According to LDA, Au (Fm-3m) has a volume per atom of 16.5 Å^3/atom. In the lab, Au (Fm-3m) shows a volume of 16.88 Å³/atom (293 K, diffraction).

According to PBE+D3(BJ), MoW2NbS8 (P3m1) (at 2 gigapascals) (remark: doubtful) has a density of states N(E) averaged over approximately E_F ± 0.4 eV of 0.186 states/eV per atom.

According to LDA, PbBr2 (R-3m) has an electron effective mass m* of 0.42 m₀.

At the GGA-PBE level, Ga6InAlSb8 (F-43m) (at 0.5 gigapascals) shows a volume per atom of 30.5 Å^3/atom.

At the GGA-PBEsol level, monoclinic NbAlO4 (under uniaxial strain of -1% in the [001] direction) (remark: doubtful) shows a directionally averaged hole effective mass (harmonic mean) of 2.931 m₀.

At the SevenNet-l3i5 (machine-learned potential) level, NaInO (P4/mmm) shows a C44 of 26.70 GPa, a Poisson's ratio (Hill) of 0.139, a v_L (polycrystal) of 4.045 km/s, an isotropic aggregate V_S of 2.621 km/s and a θ_D^el of 336.1 K.

According to GFN1-xTB (tight binding), 3R-WS2 (-1.5% isotropic strain within the (0001) plane) has a strain-induced change in total energy of 5.899 meV/atom and a mean in-plane stress σ_∥ (positive = tensile) of -3.827 GPa.

At the PBE+D3 level, CuInCl4 (Cmmm) (at 6 GPa) shows a calculated E_g (direct) of 0.241 eV.

According to GGA-PBE, C15 Co2Ti (Fd-3m) (under uniaxial strain of -3% in the [001] direction) has a volume per atom of 12.1 Å^3/atom. When unstrained Co2Ti (Fd-3m) is measured, the volume is 12.55 Å³/atom (diffraction).

According to LDA, Ir3NdB2 (P6/mmm) has a magnetization M of 0.55 μB per atom.

At the GGA-PBEsol level, MgO2 (R-3m) shows a D_calc of 3.120 g/cm^3, a mean distance to the closest neighbouring atom of 1.677 Å, a unit-cell edge length a of 3.163 Å, a lattice constant c of 10.37 Å and a mean first-shell distance at the O site of 1.477 Å. Experiment gives MgO2 (Pa-3) a density of 3.3 g/cm³.

At the r²SCAN level, Sn2NiCu2Ag3 (Amm2) (remark: doubtful: it includes the strain energy of another functional's geometry) shows a formation enthalpy of 0.10 eV atom⁻¹.

According to MACE-MPA-0 (machine-learned potential), MnNaF3 (Pm-3m) has a bulk modulus K of 62 GPa.

According to GGA-PBEsol, CeO (R3m) (at 3 GPa) (remark: not the ground state) has a volumetric strain of -2.932 %.

According to MACE-MPA-0 (machine-learned potential), AlW3NbN5 (P3m1) (remark: without LO-TO splitting) has a maximum zone-center phonon frequency (no LO-TO splitting) of 646 cm⁻¹.

According to rigid-ion Morse (force field), MgGeO3 (Cm) (uniaxial strain ∥ [100]: +1%, transverse dimensions constant) has a strain-induced change in total energy of 0.671 meV/atom and a σ (uniaxial, tension positive) of 1.968 GPa.

According to r²SCAN, Heusler InCo2Fe (at 3 gigapascals) has a ⟨v_F⟩ of 4.601 10⁵ m/s and a max. atomic spin moment m_s of 2.987 Bohr magnetons.

According to rSCAN, In (Im-3m) has a volume per atom of 26.5 Å^3/atom. Measurements on In (I4/mmm) find a volume of 26.14 Å³/atom (diffraction).

According to mBJ, ZnCd4Te5 (Imm2) has a calculated E_g (direct) of 1.745 eV. Experiment gives Cd0.8Zn0.2Te (alloy, F-43m) an optical gap of 1.57 eV (300 K, transmission cut-on energy, optical transmission).

At the r2SCAN+rVV10 level, GaInSe2Te (R3m) shows a density of states N(E) averaged over approximately E_F ± 0.2 eV of 0.203 states/eV per atom.

At the LDA level, B4N3As (Imm2) (in the B4N3P lattice) shows a density of states N(E) averaged over approximately E_F ± 0.2 eV of 0.048 states/eV per atom.

At the LDA level, Si2GeSn (R3m) shows a density of states N(E) averaged over approximately E_F ± 0.2 eV of 0.054 states/eV per atom.

According to vdW-DF-cx, Cs3TaO8 (I-42m) has a formation enthalpy of -1.73 eV atom⁻¹.

According to EAM (force field), Ag (R-3m) (at 4 gigapascals) has a volume per atom of 16.4 Å^3/atom. Experiment gives Ag (Fm-3m) at ambient pressure a volume of 16.87 Å³/atom (diffraction).

According to PET-OMat-S (machine-learned potential), PbGeSe2 (P4/mmm) has a volume per atom of 26.9 Å^3/atom.

At the MACE-MPA-0 (machine-learned potential) level, AlGa3InSb5 (Imm2) (-2.4% isotropic strain within the (001) plane) shows a strain-induced change in total energy of 7.117 meV/atom and a mean in-plane stress σ_∥ (positive = tensile) of -1.554 GPa.

At the LDA level, TiZrZn2O6 (R3) shows a directionally averaged hole effective mass (harmonic mean) of 1.579 m₀.

At the PET-OMat-S (machine-learned potential) level, LiSbTe2 (Fd-3m) shows an isotropic aggregate V_S of 1.795 km/s and a θ_D^el of 194.1 K.

At the AM05 level, ZnMgO2 (R3m) (remark: without LO-TO splitting) shows a maximum zone-center phonon frequency (no LO-TO splitting) of 548 cm⁻¹.

At the PET-OMat-S (machine-learned potential) level, CoPt2Fe6Mn (P4mm) shows a formation enthalpy of -0.06 eV atom⁻¹.

At the PET-OMat-S (machine-learned potential) level, SbFeO3 (R3c) (-0.5% isotropic strain within the (0001) plane) shows a volume per atom of 13.6 Å^3/atom.

At the mBJ level, MnCuO2 (P-1) (at 4.5 gigapascals) shows a magnetization M of 0.00 μB per atom.